Simulation summary

| formula | symmetry | system | measured | method | remark | result |
|---|---|---|---|---|---|---|
| monoclinic ordered Sn0.1Si0.4Ge0.5 | #8 | uniaxially strained by +3% along [001] | - | GFN1-xTB (tight binding) | - | V/N 24.3 A^3/atom |
| monoclinic Ta4NbCrC4 | #12 | - | - | PET-OMat-S (machine-learned potential) | without LO-TO splitting | highest optical phonon frequency at Γ 705 1/cm |
| tetragonal ordered Cd0.2Hg0.8S | #119 | - | - | Stillinger-Weber (force field) | - | V/N 25.1 A^3/atom |
| trigonal MoVC2 | #164 | - | - | GGA-PBEsol | - | cell length a 2.869 angstrom; unit-cell edge length c 5.458 angstrom; ρ 7.296 g/cm³; mean distance to the closest neighbouring atom 2.128 angstrom |
| high quartz (SiO2) | - | +3% (10-10) biaxial strain | - | non-SCC DFTB (tight binding) | - | lowest Γ-point phonon frequency excluding acoustic modes (imaginary reported as negative) 54.41 1/cm |
| hexagonal ScNbAs2 | #187 | at 5 GPa | - | SevenNet-0+D3(BJ) (machine-learned potential) | - | V/N 17.8 A^3/atom |
| cubic Li3Bi | #225 | in the Li3Zn lattice | - | GGA-PBEsol | - | computed lowest direct band-gap energy E_dir 1.934 eV |
| rhombohedral ordered Hf0.25Ti0.75N | #166 | - | - | PET-MAD-S 1.6 (machine-learned potential) | - | formation energy -1.96 eV per atom |
| Cu4AlGa3O8 | P-3m1 | +2.4% biaxial strain in the (0001) plane | - | PBE+D3(BJ) | - | computed energy gap 0.80 eV |
| L12 LuAl3 | Pm-3m | - | - | GGA-PBEsol | - | density of electronic states g(E) within roughly 0.2 eV on either side of the Fermi level 0.337 states/eV per atom |
| hexagonal WP | #187 | - | WP (Pnma): volume = 14.39 Å³/atom (diffraction) | PET-OMat-S (machine-learned potential) | - | V/N 14.6 A^3/atom |
| monoclinic Sc3YB2N6 | #8 | -2% (100) biaxial strain | - | GGA-PBEsol | - | cell length a 12.30 angstrom; length of lattice vector b 3.562 angstrom; unit-cell edge length c 7.871 angstrom; ρ 3.239 g/cm³; mean distance to the closest neighbouring atom 1.679 angstrom; minimum first-shell coordination distance d_min of B 1.323 angstrom |
| Sr2TiNbO6 | P4/mmm | - | - | GGA-PBE | - | cell length a 4.007 angstrom; unit-cell edge length c 8.004 angstrom; ρ 5.324 g/cm³; mean distance to the closest neighbouring atom 2.147 angstrom; minimum first-shell coordination distance d_min of Ti 1.990 angstrom; maximum first-shell Ti–neighbour separation r_max 2.003 angstrom |
| trigonal SnGe6C | #156 | uniaxially strained by +1% along [0001] | - | r²SCAN | - | density of electronic states g(E) within roughly 0.2 eV on either side of the Fermi level 0.045 states/eV per atom; strain energy per atom 1.110 meV atom⁻¹; uniaxial stress (+ tensile, − compressive) 1.778 GPa |
| fct FePt | - | at 5 GPa | FePt (tetragonal, P4/mmm) at ambient pressure: a = 2.72, c = 3.72 Å (primitive tetragonal cell, X-ray powder diffraction); FePt (tetraferroplatinum, tetragonal, P4/mmm) at ambient pressure: density = 15.16 g/cm³ | GGA-PBE | - | cell length a 2.705 angstrom; unit-cell edge length c 3.737 angstrom; ρ 15.24 g/cm³; mean distance to the closest neighbouring atom 2.674 angstrom; minimum first-shell coordination distance d_min of Fe 2.674 angstrom; maximum first-shell Fe–neighbour separation r_max 2.705 angstrom |
| PbHfO3 | I4/m | - | PbHfO3 (perovskite, Pbam): band gap = 3.4 eV (optical measurement) | HSE06 | - | computed energy gap 3.45 eV |